We ran PBEsol on TiSi2O6 (C222) (-2% uniaxial strain along [100]) and found that its maximum first-shell Si–neighbour separation r_max is 1.626 angstrom and its average transverse strain is 0.681 %.
We ran HSE06 on a sheet of TiBr2 (on the lattice of ZrBr2) and found that its valence band maximum below the vacuum level is 4.96 eV.
When Ti3SiGe4 (P3m1) is calculated with MS2 (remark: doubtful: it includes the strain energy of another functional's geometry), the formation enthalpy is 0.49 eV atom⁻¹.
When HfNb2N3 (Immm) is calculated with PBEsol, the electronic density of states near the Fermi level (within about 0.2 eV) is 0.311 states/eV per atom.
When Ti2HfMoSi4 (Pmm2) (under 4 GPa pressure) is calculated with PBE, the maximum first-shell Si–neighbour separation r_max is 3.004 angstrom and the volumetric strain is -3.607 %.
When TaVN2 (P-6m2) (+2.4% biaxial strain in the (10-10) plane, other dimensions held) is calculated with PBEsol (remark: doubtful), the electronic density of states near the Fermi level (within about 0.2 eV) is 0.084 states/eV per atom.
When RuMoN2 (P3m1) is calculated with PBE, the electronic density of states near the Fermi level (within about 0.2 eV) is 0.746 states/eV per atom and the mean carrier speed at the Fermi energy is 2.085 10⁵ m/s.
When In2BAs3 (P3m1) is calculated with PBE, the electronic density of states near the Fermi level (within about 0.2 eV) is 0.069 states/eV per atom, the shear modulus (VRH average) is 24.80 GPa, the Young's modulus (Voigt–Reuss–Hill average) is 65.08 GPa, the elastic tensor component C11 is 79.74 GPa, the elastic tensor component C12 is 44.55 GPa and the elastic tensor component C13 is 35.31 GPa.
We ran LDA on KRbSn2O3 (R-3m) (+1.6% biaxial strain parallel to (0001), zero out-of-plane strain) and found that its ΔE vs. the undeformed cell is 3.244 meV/atom and its direction-averaged in-plane stress σip (positive for tension) is 1.740 GPa.
When B2NP (P-6m2) is calculated with SCAN (remark: doubtful: it includes the strain energy of another functional's geometry), the formation enthalpy is 0.07 eV atom⁻¹.
We ran r2SCAN on CdSn3O4 (P4mm) and found that its electron band mass is 1.02 m_0.
When K2Li2AsBr (R3m) (under 1 GPa pressure) is calculated with PBE+D4, the volume is 31.1 Å3/atom.
When GaSc3O6 (R-3) is calculated with PBE, the bulk modulus K is 141 GPa.
We ran PBEsol on Ni6Ge2P (P-62m) (under 4 GPa pressure) and found that its unit cell dimension a is 6.071 angstrom, its unit-cell parameter c is 3.141 angstrom, its calculated density is 8.751 g/cc, its mean nearest-neighbour distance is 2.267 angstrom, its minimum first-shell coordination distance d_min of Ni is 2.194 angstrom and its maximum first-shell Ni–neighbour separation r_max is 2.704 angstrom.
When Fe2CoPd (P4/mmm) is calculated with PBEsol, the volume is 12.1 Å3/atom.
Experimentally, LaGaO3 (Pnma) has a volume of 11.74 Å³/atom (diffraction). We ran PBEsol on cubic lanthanum gallate and found that its volume is 11.5 Å3/atom.
Measurements on SiC (α, hexagonal, P63mc) find a hole mass of 1 m_e. We ran LDA on 15R-silicon carbide (R3m) and found that its hole effective mass mh* harmonically averaged over directions is 0.638 m_0.
As measured, NiGe (Pnma) has a volume of 13.40 Å³/atom (diffraction). When MnP-type nickel germanide is calculated with PET-OMat-S (machine-learned potential), the volume is 13.6 Å3/atom.
When CdPtH6 (R-3) is calculated with PW91, the calculated Eg (direct) is 2.454 eV.
When ZrSn3Se8 (P-3m1) (under biaxial strain of -1.5% in the (0001) plane) is calculated with rVV10 (remark: doubtful: the gap is so narrow that the bands may be inverted), the hole effective mass mh* harmonically averaged over directions is 0.620 m_0.
We ran PET-OMat-S (machine-learned potential) on a 2D sheet of copper tungsten sulfide (strained +4% along both in-plane axes) and found that its wavenumber of the lowest-lying optical phonon at the Brillouin zone centre (negative if imaginary) is 91.67 1/cm.
When Ga3AsSb2 (Imm2) (uniaxial strain ∥ [100]: -2.4%, transverse dimensions constant) is calculated with PET-OMAD-S (machine-learned potential) (remark: without LO-TO splitting), the highest phonon wavenumber at q = 0 (without LO–TO splitting) is 252 1/cm.
We ran PET-MAD-S 1.6 (machine-learned potential) on Rb4HCl3 (P4/mmm) and found that its elastic tensor component C44 is 6.03 GPa, its ν_VRH is 0.249, its polycrystalline P-wave velocity is 3.204 km/s, its shear sound speed (polycrystalline) is 1.853 km/s and its Debye temperature from elastic constants is 187.7 K.
When HfZr2TiN4 (Fmmm) is calculated with PET-MAD-S 1.6 (machine-learned potential), the volume is 11.5 Å3/atom.
When HfTi3O8 (C2/m) (applied [100]–[010] shear of +2.25%) is calculated with B3LYP, the calculated Eg (direct) is 3.705 eV.
When RuRh (C2) (under 12 GPa pressure) is calculated with r2SCAN, the unit cell dimension a is 8.027 angstrom, the lattice parameter b is 4.633 angstrom, the unit-cell parameter c is 5.015 angstrom, the calculated density is 12.86 g/cc, the mean nearest-neighbour distance is 2.618 angstrom and the minimum first-shell coordination distance d_min of Ru is 2.616 angstrom.
When In5P2As3 (Imm2) is calculated with r2SCAN, the volume is 27.4 Å3/atom.
When Zr2V3W4Mo (Cmm2) is calculated with rev-vdW-DF2, the electronic density of states near the Fermi level (within about 0.2 eV) is 0.978 states/eV per atom.
When Al2GeSiO7 (Cm) is calculated with SevenNet-0 (machine-learned potential) (remark: without LO-TO splitting), the highest phonon wavenumber at q = 0 (without LO–TO splitting) is 1082 1/cm.
When La4CuGaO8 (C2/m) is calculated with SevenNet-0 (machine-learned potential), the volume is 14.3 Å3/atom.
Measurements on SnO (P4/nmm) find a = 3.802, c = 4.836 Å (litharge type (B10), 299 K) and a density of 6.45 g/cm³ (given as specific gravity). When α-SnO (P4/nmm) is calculated with PBE+D3(BJ), the unit cell dimension a is 3.822 angstrom, the unit-cell parameter c is 4.739 angstrom, the calculated density is 6.462 g/cc and the mean nearest-neighbour distance is 2.235 angstrom.
When unstrained K2Zn6O7 (P42nm) is measured, the volume is 13.20 Å³/atom (diffraction). When K2Zn6O7 (P42/mnm) (under biaxial strain of -2.4% in the (001) plane) is calculated with MACE-MPA-0 (machine-learned potential), the volume is 13.5 Å3/atom.